rhombohedral Cr2AlC (R3m) | rMS-RPBEl | calculated band gap 0.0 eV [observed: Cr2AlC (MAX phase): band gap 0 eV (metallic, no gap)]
Hf2Cu6C (Fm-3m) | WC | calculated band gap 0.0 eV
monoclinic Mo2Ir3Co3 (Pm), +1% strain applied along the [100] axis | DFT (r2SCAN) | calculated band gap 0.0 eV
orthorhombic V9Cu (Cmmm) | DFT (PBEsol) | calculated band gap 0.0 eV
tetragonal ordered Cd0.2Zn0.8Se (I-4m2), same cell size and shape as PbZn4Se5 | hybrid DFT (HSE06) | calculated band gap 1.8 eV [observed: Cd0.2Zn0.8Se (alloy, zincblende, F-43m): band gap 2.37 eV (film, 300 K, spectroscopic ellipsometry)]
orthorhombic Cu2CdHfSe4 (Aem2) | hybrid DFT (HSE06) | calculated band gap 1.0 eV
triclinic ordered Zr0.5Ti0.5Se3 (P-1), same cell size and shape as ZrTiTe6 | r²SCAN+D3(BJ) | calculated band gap 1.0 eV
tetragonal K5AgO2Se (P4/mmm), +2% strain applied along the [001] axis | HISS | calculated band gap 3.3 eV